formula	symmetry	system	functional	remark	computed band gap [eV]	experiment
Zn3S2Te	I-4m2	-0.5% uniaxial strain along [001]	DD-RSH-CAM	-	2.5	-
CsK2InCl6	No. 148	-	DFT (r2SCAN)	-	4.4	-
Y3InS6	No. 146	-	evGW@r²SCAN	-	3.6	-
InGaAlP3	No. 156	+1% biaxial strain in the (0001) plane	DFT (r2SCAN)	-	1.4	-
ordered Li3Sb0.5As0.5	No. 123	-	M08-SO	-	3.6	-
MgRuIrAl	No. 216	-	hybrid DFT (HSE06)	-	0.0	-
ordered PbSn2Te0.5Se2.5	No. 5	-	PBE0+SOC	doubtful: the cells may differ in a second way, such as a distortion that only some of them made, so their differences needn't come from the stated change	0.8	-
Nb2Ag	No. 140	on the lattice of Nb2Pd	HISS	-	0.0	-
EuCa2Zn2	No. 65	-	HISS	-	0.0	-
ordered Mg0.2Cd0.4Hg0.4Te	No. 160	-	B3LYP	doubtful: the k-mesh, or the interpolation on it, may be too coarse	1.1	-
CuAsO4	No. 82	-	hybrid DFT (HSE06)	-	2.3	-
Cs2Li2SnO4	C2/m	-	DD-r²SCANH	-	5.6	-
CsRbZnTe	No. 216	-	revM11	-	6.6	-
wurtzite magnesium telluride	-	-	DFT (PBEsol)	-	2.4	band gap = 3.49 eV (β, wurtzite, direct)
Ti2HfSn	No. 63	on the lattice of Ti2TaSn	AM05	-	0.0	-
Zr2N2O	I4/mmm	+1.6% biaxial strain in the (001) plane, other dimensions held	r²SCAN0	-	3.7	-
manganese(II) carbodiimide (MnCN2)	No. 187	-	DFT (PBEsol)	-	0.3	MnCN2 (R-3m): band gap = 3.4 eV (powder, 295 K, N K-edge X-ray emission and absorption)
Mg2CdO3	No. 164	-	hybrid DFT (HSE06)	-	3.6	-
PtPd2	No. 164	+2% biaxial strain in the (0001) plane	SCAN	-	0.0	-
fluorite calcium difluoride	-	-	HISS	-	10.6	band gap = 12.0 eV (298 K)
α-NaFeO2-type SrHfN2	No. 166	-	evGW0@r²SCAN	-	0.9	-
ordered ZrZnAl0.5In1.5	No. 69	-	hybrid DFT (HSE06)	-	0.0	-
Na2In3Br5	No. 12	-	hybrid DFT (HSE06)	-	2.5	-
KZrPO5	No. 15	-	hybrid DFT (HSE06)	-	5.6	-